First-principles data

TiMo5 (#12) by r2SCAN → electronic density of states near the Fermi level (within about 0.2 eV) 0.531 states/eV per atom, unscreened plasma energy averaged over polarisation directions 6.275 eV, directionally averaged resistivity–mean free path product 8.788 10⁻¹⁶ Ω m²
ZrIr2Ni (#123) by HSE06 → B_0 258 GPa
Ni2PbO4 (#227) by SevenNet-0 (machine-learned potential) → volume per atom 12.4 Å³ per atom
SnAs2S2Te2 (#160) by r2SCAN+rVV10 → volume per atom 25.0 Å³ per atom
AcCuSO6 (#149) by r2SCAN+rVV10 → volume per atom 12.1 Å³ per atom
BiYO3 (#148) by r2SCAN+D3(BJ) → computed lowest direct band-gap energy E_dir 3.103 eV [lab value: BiYO3 (defective fluorite-type cubic, Fm-3m): smallest direct gap 3.6 eV (film, spectroscopic ellipsometry and optical transmission)]
KInSi2O6 (#15) by HSE06 → average electron effective mass 0.44 mₑ
Cu2CdO4 (#141) by r2SCAN+D4 → volume per atom 12.0 Å³ per atom
Na2YBiO4 (P2/m), at 7.5 GPa by evGW0@PBEsol → computed lowest direct band-gap energy E_dir 3.816 eV
hexagonal ZnSe, ε_[11-20] = +0.5%, uniaxial by Stillinger-Weber (force field) → volume per atom 22.8 Å³ per atom [lab value: unstrained ZnSe (P63mc): volume 22.39 Å³/atom (diffraction)]
HfZrSnS6 (P312), on the lattice of HfZrSnSe6 by r2SCAN+D3(BJ) → minimum optical phonon frequency ω_min at the Γ point (imaginary modes negative) 40.73 1/cm
Au2GaSb (R-3m) by optB88-vdW (remark: doubtful: it includes the strain energy of another functional's geometry) → enthalpy of formation -0.09 eV per atom
SrMg5 (#191) by AM05 (remark: doubtful: it includes the strain energy of another functional's geometry) → enthalpy of formation 0.01 eV per atom
CrNiP (#189) by SCAN+rVV10 → electronic density of states near the Fermi level (within about 0.2 eV) 0.355 states/eV per atom, degree of spin polarisation around E_F 36.02 %, maximum local spin moment 3.110 Bohr magnetons
Ba6SrCa2Zn3 (#35), (001) in-plane biaxial strain of +3%, no out-of-plane cell relaxation by PBEsol → electronic density of states near the Fermi level (within about 0.4 eV) 1.208 states/eV per atom, strain energy per atom 8.480 meV/atom, mean biaxial stress (tension positive) 1.039 GPa
SrSeO4 (I41/a), -1.5% biaxial strain in the (001) plane by PBEsol (remark: without LO-TO splitting) → maximum zone-center phonon frequency (no LO-TO splitting) 857 1/cm